Simulation summary

Crystal  Symmetry  System  lab value  Method  Remark  Result
sodium iodide  Cmmm, orthorhombic  -  NaI (Fm-3m): density = 3.67 g/cm³  PBE+D3(BJ)  -  density 3.760 g/cm³; mean nearest-neighbour distance 3.154 Å; lattice parameter a 4.797 Å; c lattice constant 4.097 Å; minimum nearest-neighbour distance for Na 3.154 Å
zircon-type yttrium arsenate  -  -  -  PBE  -  ΔH<sub>f</sub> -2.39 eV atom⁻¹
Li<sub>2</sub>CaSi<sub>2</sub>O<sub>6</sub>  R-3, rhombohedral  -  -  PBE  -  hole effective mass m<sub>h</sub>* harmonically averaged over directions 3.768 m_0
MgZnSi<sub>2</sub>O<sub>6</sub>  R3, rhombohedral  -3.6% strain along [11-20], no Poisson relaxation  -  PBEsol  -  mean nearest-neighbour distance 1.790 Å; shortest center-to-vertex distance in the Mg coordination polyhedron 1.960 Å; first-shell Mg bond distance (max.) 2.170 Å
Sr<sub>2</sub>MnPt<sub>2</sub>O<sub>7</sub>  P-42<sub>1</sub>m, tetragonal  -  -  PBE+U  -  net magnetic moment μ 0.26 μB per atom
thortveitite-type zinc pyrovanadate  -  -1.2% strain applied along the [100] axis  -  MACE-MPA-0+D3(BJ) (machine-learned potential)  -  strain energy 0.282 meV atom⁻¹; tension-positive uniaxial stress -0.644 GPa
ordered Mo<sub>0.5</sub>W<sub>0.5</sub>O<sub>2</sub>  Cmmm, orthorhombic  -  -  PBEsol  -  density of states within about 0.2 eV of the Fermi energy 0.288 states/eV per atom
Be<sub>3</sub>HgS<sub>2</sub>Se<sub>2</sub>  R3m, rhombohedral  -  -  PBE  -  hole effective mass m<sub>h</sub>* harmonically averaged over directions 0.387 m_0
Tl2ClI  Amm2  -  -  MACE-MPA-0 (machine-learned potential)  without LO-TO splitting  highest optical phonon frequency at Γ 118 1/cm
TiVO<sub>4</sub>  Pnc2, orthorhombic  -  -  r2SCAN  -  density of states within about 0.4 eV of the Fermi energy 0.256 states/eV per atom; spin polarisation near the Fermi level 99.72 %; maximum site-projected spin moment 1.021 μ_B
Na6CTe  P-6m2  -  -  PBE  -  density 2.221 g/cm³; mean nearest-neighbour distance 2.721 Å; lattice parameter a 5.100 Å; c lattice constant 9.213 Å; average Te-site bond length (11 nearest neighbors) 3.368 Å
tetratantalum hafnium pentacarbide  R-3m, rhombohedral  ε<sub>biax</sub> = +1% in the (0001) plane  -  PET-OMAD-S (machine-learned potential)  -  volume per atom 11.3 A^3/atom
In<sub>2</sub>NSb  R3m, rhombohedral  -  -  PBEsol  doubtful  average Fermi velocity 5.176 10⁵ m/s
GaPO4  I-4  -  GaPO4 (P3121): band gap = 7.1 eV  HSE06  -  computed band gap 6.76 eV
RuNi<sub>3</sub>Si<sub>4</sub>  Pm, monoclinic  ε<sub>biax</sub> = -0.5% in the (001) plane  -  PBE  -  lattice parameter a 5.420 Å; lattice parameter b 3.053 Å; c lattice constant 6.058 Å; density 6.451 g/cm³; mean nearest-neighbour distance 2.321 Å; shortest center-to-vertex distance in the Si coordination polyhedron 2.295 Å
ordered Zr<sub>0.5</sub>Ti<sub>0.5</sub>O<sub>2</sub>  P2<sub>1</sub>/m, monoclinic  +1.5% (100) biaxial strain, out-of-plane dimension fixed  unstrained Zr0.5Ti0.5O2 (alloy, Pbcn): band gap = 3.65 eV (diffuse reflectance at room temperature)  PBEsol  -  computed band gap 2.74 eV
ordered Sn<sub>0.1</sub>Si<sub>0.9</sub>  I-4m2, tetragonal  +0.5% strain applied along the [001] axis  -  PBEsol  without LO-TO splitting  highest optical phonon frequency at Γ 490 1/cm
BaSrZr2O6  P4/mmm  -4.5% biaxial strain in the (001) plane, other dimensions held  -  SevenNet-0 (machine-learned potential)  -  strain energy 84.92 meV atom⁻¹; average in-plane stress (σ<sub>xx</sub> + σ<sub>yy</sub>)/2 (tensile > 0) -22.51 GPa
phenacite-type germanium nitride  -  -  a = 8.038, c = 3.074 Å (β); Ge3N4 (hexagonal): density = 5.25 g/cm³ (powder, 298 K)  PBEsol  -  lattice parameter a 8.057 Å; c lattice constant 3.085 Å; density 5.246 g/cm³; mean nearest-neighbour distance 1.837 Å
2H-copper gallium oxide  -  -  -  LDA  -  elastic constant C<sub>33</sub> 524.8 GPa; elastic constant C<sub>44</sub> 20.47 GPa; Poisson's ratio (Voigt–Reuss–Hill average) 0.357; longitudinal sound velocity v<sub>l</sub> (polycrystalline) 6.184 km s⁻¹; aggregate shear-wave velocity V<sub>S</sub> 2.917 km s⁻¹; Debye temperature derived from elastic moduli 444.0 K
MgPb<sub>2</sub>SSe<sub>2</sub>  P-3m1, trigonal  -  -  r2SCAN  -  frequency of the lowest Γ-point optical mode (negative values denote imaginary frequencies) 45.78 1/cm
boron arsenide  F-43m, cubic  at the lattice parameters of BP  -  PBE  -  CBM effective mass 0.29 m_0
NbSSe  -  2D form, both in-plane lattice constants changed by +3%  -  PBEsol  -  mean nearest-neighbour distance 2.522 Å; geometric thickness (center to center of the outermost atoms) 3.153 Å; shortest center-to-vertex distance in the Nb coordination polyhedron 2.472 Å; first-shell Nb bond distance (max.) 2.621 Å
TaNbO<sub>5</sub>  Pmc2<sub>1</sub>, orthorhombic  -  -  HSE06@PBE  -  computed smallest valence-to-conduction band gap at the same k-point 3.848 eV